{"formula": "InAs", "sg": "Pa-3", "xc": "CHGNet 0.3.0 (machine-learned potential)", "mean atomic volume [Å³/atom]": 27.0, "experiment": "InAs (F-43m): volume 27.79 Å³/atom (diffraction)"}
{"formula": "orthorhombic Si2TiW", "sg": "#25", "xc": "PET-MAD-S 1.6 (machine-learned potential)", "polycrystalline shear modulus in the Voigt-Reuss-Hill approximation [GPa]": 69.90, "polycrystalline Young's modulus (Hill) [GPa]": 185.4, "νH": 0.327, "longitudinal wave speed cL in a polycrystal [km s⁻¹]": 5.738, "polycrystalline shear wave velocity [km s⁻¹]": 2.911, "Debye temperature from elastic constants [K]": 398.5}
{"formula": "rhombohedral diboron trioxide (B2O3)", "sg": "#167", "case": "+3% biaxial strain in the (0001) plane", "xc": "r2SCAN+rVV10", "remark": "doubtful: two programs disagree under rev-vdW-DF2", "lattice constant c [Å]": 17.61}
{"formula": "tetragonal Nb5Ni4Si4", "sg": "#87", "xc": "DFT (PBE)", "maximum local spin moment [μ_B]": 0.000}